{"formula": "YOI", "sg": "Pmmn", "xc": "r2SCAN+rVV10", "atomic volume [Å³ per atom]": 26.7}
{"formula": "MoAl2Cu", "sg": "Pmmm", "xc": "PBEsol", "atomic volume [Å³ per atom]": 14.0}
{"formula": "CaF2-type FeSi2", "case": "+1% equibiaxial strain in (111)", "xc": "PBEsol", "atomic volume [Å³ per atom]": 12.9, "lab value": "unstrained FeSi2 (P4/mmm): volume 12.47 Å³/atom (diffraction)"}
{"formula": "Xe", "sg": "P6_3/mmc", "case": "at a pressure of 1.5 GPa", "xc": "rVV10", "atomic volume [Å³ per atom]": 46.7}
{"formula": "ZrInSn", "sg": "Cmcm", "xc": "r2SCAN", "atomic volume [Å³ per atom]": 22.7}
{"formula": "MnPd2In", "sg": "Fm-3m", "xc": "LDA", "atomic volume [Å³ per atom]": 15.1}
{"formula": "hexagonal ZrO", "sg": "P-62m", "xc": "PET-OMat-S (machine-learned potential)", "atomic volume [Å³ per atom]": 12.9, "lab value": "ZrO (Fm-3m): volume 12.33 Å³/atom (diffraction)"}
{"formula": "VNO5", "sg": "P4/nmm", "xc": "BEEF-vdW", "atomic volume [Å³ per atom]": 11.5}
{"formula": "ScIn2AlN4", "sg": "P2/m", "xc": "MACE-MPA-0 (machine-learned potential)", "atomic volume [Å³ per atom]": 11.5}
{"formula": "SrCa2Zn2", "sg": "Cmmm", "xc": "HISS", "atomic volume [Å³ per atom]": 33.2}
{"formula": "Sc2AlO", "sg": "P6_3/mmc", "xc": "r2SCAN+rVV10", "atomic volume [Å³ per atom]": 15.6}
{"formula": "La5Au", "sg": "P4/mmm", "xc": "HSE06", "atomic volume [Å³ per atom]": 34.8}